Formula	Space group	Case	Theory	Remark	Highest-frequency Γ mode without LO–TO splitting [cm-1]	experiment
Cu2NiTi	F-43m	-	SevenNet-0 (machine-learned potential)	without LO-TO splitting	208	-
C2GaV	R3m	-	PBE	without LO-TO splitting	782	-
Al2AsP	P-4m2	-3% uniaxial strain along [001]	LDA	without LO-TO splitting	427	-
Cu2H2Th	P6/mmm	-	SevenNet-0 (machine-learned potential)	without LO-TO splitting	1045	-
half-Heusler ScAuSn	F-43m	-1.5% uniaxial strain along [001]	PBEsol	without LO-TO splitting	211	-
AlCCrNb	P63mc	-	PET-OMat-S (machine-learned potential)	without LO-TO splitting	627	-
InN2Sc	P3m1	-	LDA	without LO-TO splitting	574	-
Cd3Pd	Pm-3m	+3% [001] uniaxial strain, lateral dimensions fixed	PET-OMAD-S (machine-learned potential)	without LO-TO splitting	157	-
AlBiLa2O6	R-3	-	SevenNet-l3i5 (machine-learned potential)	without LO-TO splitting	580	-
NaLiHgTe2	P-4m2	-	AM05	without LO-TO splitting	285	-
BInN2	P3m1	at the lattice parameters of GaBN2	PBEsol	without LO-TO splitting	1395	-
Hf2GeSiO8	I-4	-	MACE-MPA-0 (machine-learned potential)	without LO-TO splitting	805	-
MoS2Se2W	Cm	ε_[010] = +1.6%, uniaxial	PBE+D3(BJ)	without LO-TO splitting	403	-
AuPd2	Immm	-	EAM (force field)	without LO-TO splitting	167	-
Al2NiRu	P4/mmm	+3% shear, axes [100] and [001]	MACE-MPA-0 (machine-learned potential)	without LO-TO splitting	377	-
CdHgS2	P-4m2	at the lattice parameters of CdHgSe2	MACE-MPA-0 (machine-learned potential)	without LO-TO splitting	214	-
HgTe2Zn	R3m	-2% biaxial strain parallel to (0001)	PET-OMAD-S (machine-learned potential)	without LO-TO splitting	177	-
MgZnO2	Pmn21	-	rigid-ion Morse (force field)	without LO-TO splitting	649	-
α-titanium nitride bromide	Pmmn	(001) plane strained biaxially by +1.5%, remaining dimensions unchanged	PBE+D3(BJ)	without LO-TO splitting	607	-
monoclinic aluminum orthoniobate	-	-4.5% biaxial strain parallel to (001)	PBE	without LO-TO splitting	933	-
Co2OS	P-6m2	at 5 GPa	PBEsol	without LO-TO splitting	445	-
PbZrO3 (lead(II) zirconate)	Amm2	-	CHGNet 0.3.0 (machine-learned potential)	without LO-TO splitting	510	-
epsilon-indium(II) selenide	-	-	PET-OMAD-S+D3(BJ) (machine-learned potential)	without LO-TO splitting	229	highest zone-centre phonon = 226 cm⁻¹ (Raman scattering)
Ag2HN	R3m	-	PBE+D3(BJ)	without LO-TO splitting	3103	-
Cd2MgSTe2	Imm2	(100) plane strained biaxially by +3%, remaining dimensions unchanged	PBE	without LO-TO splitting	258	-
Bi2FeMnO6	R3	-	MACE-MPA-0 (machine-learned potential)	without LO-TO splitting	478	-
CoFeNi	P3m1	-	MACE-MPA-0 (machine-learned potential)	without LO-TO splitting	222	-
CdTe (cadmium(II) telluride)	-	+4.5% shear, axes [110] and [001]	SevenNet-0 (machine-learned potential)	without LO-TO splitting	127	unstrained CdTe (F-43m): highest zone-centre phonon = 141 cm⁻¹ (Raman scattering)
HfMo2N3	P-3m1	-	PET-OMAD-S (machine-learned potential)	without LO-TO splitting	605	-
orthorhombic iron diselenide	-	ε_[001] = -1.5%, uniaxial	PBE	doubtful; without LO-TO splitting	318	-
Cu2O (red copper oxide)	R-3m	ε_[1-100] = -1.2%, uniaxial	PBEsol	without LO-TO splitting	683	unstrained Cu2O (Pn-3m): highest zone-centre phonon = 79 meV (Γ4- (Γ15-) mode)
BN2Sc	P-6m2	-	LDA	without LO-TO splitting	947	-